Calculated properties

With r2SCAN+D4, we obtain for Cu2TeCl6 (space group #148) a calculated smallest direct gap of 1.711 eV. With HSE06, we obtain for CsAcSe2 (space group #194) a calculated smallest direct gap of 3.495 eV. With GLLB-SC, we obtain for HfSeH2 (space group #107) a calculated smallest direct gap of 1.907 eV. Calculations on CdP2 (space group Pna21) with evGW0@r2SCAN yield a calculated smallest direct gap of 2.509 eV. In experiments on CdP2 (P43212), the band gap is 2.02 eV (single crystal, 293 K). Calculations on ordered Mg0.25Zn0.75S (space group #160) (on the lattice of MgZn3Se4) with PBEsol yield a calculated smallest direct gap of 1.602 eV. Experimentally, Mg0.25Zn0.75S (alloy, P63mc) has a band gap of 3.95 eV (film, 300 K, optical transmission). With DD-PBE0, we obtain for nitrogen (space group #194) (+4.5% uniaxial strain along [11-20]) a calculated smallest direct gap of 14.55 eV. Measurements on N2 (Pa-3) find an optical gap of 8.5 eV (film, 6 K, VUV absorption). Calculations on CsScO2 (space group P63/mmc) (on the lattice of CsLuO2) with RS-DDH yield a calculated smallest direct gap of 4.751 eV. Calculations on ordered Mg0.6Hg0.4S0.2Se0.8 (space group #160) with r2SCAN+SOC yield a calculated smallest direct gap of 0.484 eV. Calculations on zinc-blende aluminium phosphide (space group #216) with r2SCANh yield a calculated smallest direct gap of 4.505 eV. Experimentally, AlP (F-43m) has a smallest direct gap of 3.6 eV (298 K). With HSE06, we obtain for Ca2AlAsO6 (space group #225) (on the lattice of Sr2AlAsO6) a calculated smallest direct gap of 3.279 eV. With HISS, we obtain for red zinc diphosphide a calculated smallest direct gap of 2.610 eV. Measurements on it find a smallest direct gap of 2.46 eV (optical spectra). With HSE06, we obtain for rhombohedral BiAlO3 a calculated smallest direct gap of 4.159 eV. Calculations on germanium monotelluride (space group #31) with TASK yield a calculated smallest direct gap of 0.946 eV. With DD-r2SCANH, we obtain for ordered Mg0.75Zn0.25Se (space group #38) (-1% biaxial strain in the (010) plane) a calculated smallest direct gap of 4.071 eV. With HISS, we obtain for LaIrH6 (space group R-3m) (-2.4% biaxial strain in the (11-20) plane) a calculated smallest direct gap of 4.438 eV. With r2SCAN+D3(BJ), we obtain for Zr2S3Se (space group C2/m) a calculated smallest direct gap of 1.075 eV. Calculations on LaCuSnS3 (space group #11) with HSE06 (remark: doubtful: this method may have relaxed the cell to another structure than the given one) yield a calculated smallest direct gap of 2.419 eV and a hole mass (harmonic mean over directions) of 1.033 m_e. Calculations on AuSeO3 (space group #2) with rVV10 yield a calculated smallest direct gap of 0.469 eV. Calculations on Ga2AlB2N5 (space group #44) (at 4 GPa) with r2SCAN+rVV10 yield a calculated smallest direct gap of 3.429 eV. Calculations on chalcopyrite zinc germanium arsenide (space group #122) (-1% uniaxial strain along [100]) with PBEsol yield a calculated smallest direct gap of 0.193 eV. Measurements on unstrained ZnGeAs2 (I-42d) find a band gap of 1.16 eV (thermal gap, extrapolated to 0 K, conductivity). With HSE06, we obtain for AgSc2AsSe2 (space group I-4m2) (+3% uniaxial strain along [100]) a calculated smallest direct gap of 2.351 eV, an energy relative to the unstrained cell of 2.719 meV/atom and a uniaxial stress, positive in tension of 0.855 GPa. Calculations on ordered Mg0.25Cd0.5Hg0.25S (space group #6) with RS-DDH yield a calculated smallest direct gap of 2.393 eV. With HSE06, we obtain for ordered In0.6Ga0.4As0.4P0.6 (space group #160) a calculated smallest direct gap of 0.768 eV. Calculations on ordered CaSe0.5Te0.5 (space group #166) with B1WC yield a calculated smallest direct gap of 3.380 eV. Calculations on NaBC (space group #194) with vdW-DF3-opt1 yield a calculated smallest direct gap of 0.918 eV. With HSE06, we obtain for Na4HClBr2 (space group #10) a calculated smallest direct gap of 4.913 eV. With r2SCAN, we obtain for ordered In0.5Al0.5As0.25P0.75 (space group #156) a calculated smallest direct gap of 1.518 eV. With PBEsol, we obtain for ordered Ba1.5Sr0.5HfS4 (space group #5) a calculated smallest direct gap of 2.828 eV. With LDA, we obtain for MgY2SnN4 (space group #121) a calculated smallest direct gap of 1.817 eV. With SCAN, we obtain for AuSiAs (space group #160) a calculated smallest direct gap of 1.472 eV. With GW (G0W0@PBEsol), we obtain for α-copper gallium oxide (+1% biaxial strain in the (10-10) plane) a calculated smallest direct gap of 2.954 eV. As measured, unstrained CuGaO2 (Pna21) has a band gap of 1.47 eV (powder, diffuse reflectance absorption edge). With HISS, we obtain for ordered InP0.4Sb0.6 (space group #119) a calculated smallest direct gap of 0.688 eV.